DFT results

According to r2SCAN meta-GGA, the Lu_Ca defect in CaV₂O₅ (space group P2₁/m) (substituted fraction x = 1/4) has a lattice constant a of 4.901 Å, a lattice constant b of 3.546 Å, a lattice constant c of 11.33 Å, a mean distance from the doped site to its 8 nearest neighbours of 2.348 Å and a change in volume per atom of -1.114 %.

At the HSE06 hybrid DFT level, Mg₂AuZn₃ (space group R-3m) shows a density of states within about 0.4 eV of the Fermi level of 0.223 states/eV per atom.

At the DFT-LDA level, the (010) TiNiAl₆ surface (space group C2/m) (3.9 Å thick) (remark: doubtful) shows a work function of 4.16 eV.

At the DFT (PBEsol) level, the (100) LaNiAs₂ surface (space group P4/nmm) (9.9 Å thick) shows a surface energy of 1.07 J/m2.

According to HSE12s, a neutral Zn-on-Cd antisite (site 3 of 4) in Cd4Zn2Se5Te (space group P3m1) (36-atom cell) has a computed widest gap near the Fermi level of 0.994 eV and a computed gap between filled and empty levels of 0.994 eV.

According to r2SCAN+SOC, a neutral Sn-on-Hf antisite (14-fold site) in Hf5Sn4 (space group P63/mcm) (36-atom cell, Hf-rich) (remark: doubtful: it includes the strain energy of another functional's geometry) has a formation energy of 2.98 eV.

According to DFT (PBEsol), Cs₆Tl₃Ti₃Br₁₇Cl (space group I4mm) has a largest spin moment on one atom of 0.877 μB.

According to DFT (PBEsol), Fe₄Pt₂Ni (space group I4mm) has a volume of 12.2 Å³/atom.

At the r2SCAN meta-GGA level, the (010) Sc₆SiSe₅ surface (space group C2/m) (11.5 Å thick) shows a mean distance to the nearest neighbour of 2.631 Å, a distance between the film's outermost nuclei of 9.912 Å and a shortest distance between two atoms of 2.517 Å.

According to r2SCAN meta-GGA, the Ni_As defect in BaSbAs (space group P3m1) (substituted fraction x = 1/9) has a density of states within about 0.4 eV of the Fermi level of 0.409 states/eV per atom.

According to DFT (PBEsol), CsAgRuBr₃Cl₃ (space group P1) has a mean distance from Br to its nearest neighbour of 2.468 Å.

At the evGW0@PBEsol level, Rb₄Cu₃AuO₈ (space group Cm) shows a computed band gap of 3.52 eV.

According to HSE06 hybrid DFT, the Si_Ga defect (site 2 of 2) in Ga₃Al₂B₃P₈ (space group P222) (substituted fraction x = 1/6) has a computed widest gap near the Fermi level of 1.283 eV and a computed gap between filled and empty levels of 0.000 eV.

According to PBE0, the Sn_Se× defect in SnSSe (space group C2) (simulation box of 36 atoms) has a computed widest gap near the Fermi level of 2.571 eV and a computed gap between filled and empty levels of 2.571 eV. As measured, SnSSe (alloy, P-3m1) has a band gap of 1.59 eV (nanostructure, diffuse reflectance).

According to r2SCAN meta-GGA, the (100) AgCu₇ surface (space group I4/mmm) (9.1 Å thick) has a computed band gap of 0.00 eV.

At the r2SCAN meta-GGA level, TiW₂Mn (space group P4/nmm) shows a density of states within about 0.4 eV of the Fermi level of 0.556 states/eV per atom.

According to DFT-LDA, the V_Ni× defect in Ni₂ZnAl₂ (space group P-3m1) (30-atom supercell, elemental reference states) (remark: doubtful: it includes the strain energy of another functional's geometry) has a formation energy of 1.68 eV.

At the DFT (PBEsol) level, RbAlO2 (space group I-42d) shows an elastic constant C13 of 56.38 GPa, an elastic constant C33 of 86.52 GPa, an elastic constant C44 of 25.75 GPa, a Poisson's ratio (Hill average) of 0.317, a longitudinal speed of sound in a polycrystal of 5.382 km/s and a transverse speed of sound in a polycrystal of 2.784 km/s.

At the HSE06 hybrid DFT level, the N_Ru× defect (next to 2 C and 1 N) in Mo₂Ru₂CN (space group Pm) (36-atom supercell, elemental reference states) (remark: doubtful: it includes the strain energy of another functional's geometry) shows a formation energy of 1.77 eV.

According to vdW-DF, the (100) surface of Co2AgCu (space group I4/mmm) (5.3 Å film) (remark: doubtful) has a density of states within about 0.2 eV of the Fermi level of 1.251 states/eV per atom and a spin polarisation near the Fermi level of -74.23 %.

According to r2SCAN meta-GGA, the Sb_Pb defect (next to 5 S and 1 Se) in Pb₃S₂Se (space group P4/mmm) (substituted fraction x = 1/12) (remark: doubtful) has a substitution energy of 1.47 eV.

At the PET-OMat-S (machine-learned potential) level, RhCo₅Ni₂ (space group Pmmn) shows a formation energy of 0.00 eV/atom.

At the r2SCAN meta-GGA level, the (11-20) surface of CoPdNi2 (space group R3m) (7.7 Å film) shows a work function of 4.45 eV.

According to r2SCAN meta-GGA, the O_N defect (site 2 of 2) in Ti₈Al₂C₃N₃ (space group P-3m1) (11.1% O doping) has a density of states within about 0.4 eV of the Fermi level of 0.327 states/eV per atom.